Calculated properties

## hexagonal Ti3Ir2NiAl3 in P-62m, +4.5% biaxial strain parallel to (0001)
HSE06 results
calculated band gap: 0.0 eV

## triclinic TeSe3O in P1
PBEsol results
calculated band gap: 1.1 eV

## orthorhombic InSe in Pnnm, lattice fixed to that of InS
LDA (VWN) results
calculated band gap: 0.0 eV
observed: unstrained InSe (ε and β): band gap = 1.25 eV (298 K, direct, approximate)

## tetragonal LiNaO in P4/nmm
GW (G0W0@HSE06) results
calculated band gap: 4.6 eV

## monoclinic Cd2HfO4 in C2/m
HSE06 results
calculated band gap: 3.2 eV

## tetragonal SrPt2ZnGa in I-4m2
HSE06 results
calculated band gap: 0.0 eV

## tetragonal Ta2Ir in I4/mcm
LDA results
calculated band gap: 0.0 eV

## rhombohedral Zn5SSe4 in R3m
HSE06 results
calculated band gap: 2.5 eV
observed: ZnS0.2Se0.8 (P63mc): band gap = 2.84 eV (nanostructure, UV-vis absorption edge)